Compound & Symmetry & System & experimental value & Method & Mean atomic volume [Å3/atom] \\
\hline
AgCuO$_2$ & P2$_1$/c & without spin polarization & AgCuO2 (P21/c): volume 11.88 Å³/atom (diffraction) & r2SCAN+rVV10 & 11.3 \\